Simulation summary

Cd2Zn3S2Se3 (R3m)
functional: AM05
mean electron mass: 0.10 m_e

CsLiCdSe2 (I-4m2, tetragonal), at the lattice parameters of CsLiCdS2
functional: MN15-L
computed smallest direct gap: 2.605 eV

ZnSiO3 (zinc metasilicate) (R3c, rhombohedral)
functional: DFT-HSE06
elastic Debye temperature: 857.9 K

gamma-tellurium dioxide (P212121, orthorhombic), -1.2% [100] uniaxial strain
functional: DFT-PBEsol
lowest optical phonon at the zone centre (negative if imaginary): 57.76 cm⁻¹
mean electronic relative permittivity: 5.522
long-wavelength refractive index (mean over directions): 2.350
measured: unstrained TeO2 (P41212): refractive index 2.27 (at 633 nm); unstrained TeO2 (alpha, tetragonal paratellurite, P41212): electronic permittivity 5.38 (single crystal, along c, 300 K, FT-IR reflectance)

Zr4HfRu (P4/mmm, tetragonal)
functional: DFT-PBEsol
remark: without LO-TO splitting
top optical phonon: 221 cm-1

Na2CdSnSe2S2 (C2, monoclinic)
functional: r²SCAN+D3(BJ)
hole mass (harmonic mean over directions): 0.653 m_e

Ni3In (Pm-3m), +2.4% uniaxial strain along [001], other dimensions held
functional: DFT-PBEsol
net moment: 0.2 μB/atom

IrRhPt10 (C2/m)
functional: optB86b-vdW
remark: doubtful: it includes the strain energy of another functional's geometry
energy of mixing from RhPt5 and IrPt5 in the Cmmm structure: -1.609 meV/atom

wurtzite zinc telluride, +1.5% (10-10) biaxial strain, out-of-plane dimension fixed
functional: DFT-r2SCAN
mean distance to the nearest neighbour: 2.665 Å
shortest distance from Te to its first shell of neighbours: 2.665 Å
longest distance from Te to its first shell of neighbours: 2.686 Å

ordered As2Se1.5Te1.5 (Cm, monoclinic)
functional: PET-OMAD-S+D3(BJ) (machine-learned potential)
remark: without LO-TO splitting
top optical phonon: 220 cm-1

NaMgSb (P4/nmm)
functional: DFT-PBEsol
energy of formation: -0.5 eV/atom

MgYIr2Ga2 (P-3m1, trigonal), -1% (0001) biaxial strain
functional: DFT-PBEsol
volume: 17 Å³/atom

TiMoCu (P4/nmm, tetragonal), +1.5% (100) biaxial strain, out-of-plane dimension fixed
functional: DFT-PBEsol
electron-phonon coupling constant λ: 0.268
electrons' mean free path at 300 K: 9.462 nm

Hf4CN3 (Cmmm, orthorhombic)
functional: SevenNet-l3i5 (machine-learned potential)
volume: 12 Å³/atom

ordered PbGe0.4Si0.6 (R3m, rhombohedral), at the lattice parameters of Sn5Ge2Si3
functional: DFT-r2SCAN
computed band gap: 0.0 eV

Ca4Co (Pm-3m, cubic)
functional: r²SCAN-L
density of states within about 0.4 eV of the Fermi level: 0.875 states/eV per atom